Simulation summary

Q: What does GGA-PBE give for cubic double perovskite Sr2ZnMoO6 (+2% uniaxial deformation along [001])?
A: The volume is 13 Å³ per atom.
Experiment gives unstrained Sr2ZnMoO6 (I4/m) a volume of 12.46 Å³/atom (diffraction).

Q: What does MACE-MPA-0 (machine-learned potential) give for WTaAl4 (Imma, #74) (remark: without LO-TO splitting)?
A: The highest zone-center phonon frequency is 346 cm⁻¹.

Task: estimate the LDA result for InGaAlN3 (P3m1, #156).
Answer: mean electron effective mass 0.14 electron masses

Task: estimate the SCAN result for ordered GaTe0.5Se0.5 (R3m, #160) (remark: doubtful: it includes the strain energy of another functional's geometry).
Answer: formation energy -0.5 eV per atom

Q: What does LDA give for Ag (Im-3m, #229)?
A: The volume is 16 Å³ per atom.
Experimentally, Ag (Fm-3m) has a volume of 16.87 Å³/atom (diffraction).

Task: estimate the GGA-PBE result for MgZn3S2Se2 (P3m1, #156) (under uniaxial strain of -2.25% in the [0001] direction, other dimensions fixed).
Answer: mean distance to the nearest neighbour 2.406 Å, shortest distance from Se to its first shell of neighbours 2.443 Å and longest distance from Se to its first shell of neighbours 2.498 Å

Q: What does GGA-PBEsol give for chalcopyrite LiInTe2 (+4.5% (001) biaxial strain, out-of-plane dimension fixed) (remark: without LO-TO splitting)?
A: The highest zone-center phonon frequency is 268 cm⁻¹.

Q: What does PET-OMAD-S (machine-learned potential) give for MgZn2S3 (Pmn21)?
A: The volume is 20 Å³ per atom.

Q: What does r²SCAN+rVV10 give for Sn2Mo2S7Se (Pm, #6) (remark: doubtful: it includes the strain energy of another functional's geometry)?
A: The formation energy is -0.4 eV per atom.

Q: What does GGA-PBEsol give for PbSnCdSe3 (I4mm, #107) (external pressure of 2 GPa) (remark: doubtful)?
A: The density of states within about 0.2 eV of the Fermi level is 0.078 states/eV per atom.

Q: What does GGA-PBE give for ordered PbSe0.5Te0.5 (Imma, #74)?
A: The energy relative to the R-3m order is 13.07 meV/atom.

Task: estimate the MACE-MPA-0 (machine-learned potential) result for SnSiO4 (P-3m1) (remark: without LO-TO splitting).
Answer: highest zone-center phonon frequency 1087 cm⁻¹

Q: What does GGA-PBE give for ordered Nb0.5Ta0.5Mo (Fm-3m, #225)?
A: The volume is 17 Å³ per atom.

Q: What does GGA-PBE give for Ti3GeO8 (Cm, #8)?
A: The lattice constant a is 12.14 Å, the lattice constant b is 3.734 Å, the lattice constant c is 6.582 Å, the density is 4.001 g/cm³, the mean distance to the nearest neighbour is 1.852 Å and the β of the conventional cell is 106.7 °.

Task: estimate the Stillinger-Weber (force field) result for Cd4SSeTe2 (P3m1) (P3m1 order with 30% unlike pairs).
Answer: shear modulus (Hill average) 25.21 GPa, Young's modulus (Hill average) 64.40 GPa, elastic constant C11 81.37 GPa, elastic constant C12 31.95 GPa, elastic constant C13 29.32 GPa and elastic constant C33 90.23 GPa

Q: What does PBE0 give for Ag2GaVTe4 (I-4, #82) (+3% uniaxial deformation along [001]) (remark: doubtful: the step to a band edge, which was taken from another method's bands, may not hold here)?
A: The computed band gap is 2.1 eV.

Q: What does r²SCAN give for ZrNbN2 (P4/mmm, #123) ((001)-plane biaxial strain: +1.2%)?
A: The computed band gap is 0.0 eV.

Q: What does PBEsol+D3 give for anti-Ruddlesden–Popper Ba4As2O ((100)-plane biaxial strain: +2.4%)?
A: The volume is 33 Å³ per atom.

Task: estimate the MACE-MPA-0 (machine-learned potential) result for Ta2NbSi6 (C222, #21).
Answer: volume 15 Å³ per atom

Q: What does r²SCAN+D3(BJ) give for ZrSn2S6 (C2/m, #12) ((001)-plane biaxial strain: -1.5%)?
A: The volume is 23 Å³ per atom.

Task: estimate the r²SCAN+rVV10 result for LaNi2 (Fd-3m, #227) (lattice fixed to that of ZrNi2).
Answer: computed band gap 0.0 eV
When unstrained LaNi2 (phase not stated) is measured, the band gap is 0 eV (a metal, no gap).

Q: What does GGA-PBE give for InAlAsSb (R3m, #160) ((0001)-plane biaxial strain: -2.4%)?
A: The strain normal to the (0001) plane is 1.286 %.

Q: What does PW91 give for CdPb6Se2Te5 (R3m, #160)?
A: The computed band gap is 0.7 eV.

Q: What does GGA-PBE give for NiSi2 (Fm-3m) (+1.5% biaxial strain in the (001) plane)?
A: The density of states within about 0.2 eV of the Fermi level is 0.301 states/eV per atom, the mean Fermi velocity is 6.807 10⁵ m/s, the energy relative to the unstrained cell is 1.815 meV/atom and the mean in-plane stress, positive in tension is 1.613 GPa.